First-principles data

WCr2PtC (P4/mmm)
functional: PBEsol
volume: 12.1 A^3/atom

dry ice (CO₂), at p = 4 GPa
functional: r2SCAN+D3(BJ)
volume: 11.4 A^3/atom
experiment: CO2 (Pa-3) at ambient pressure: volume = 14.82 Å³/atom (150 K, diffraction)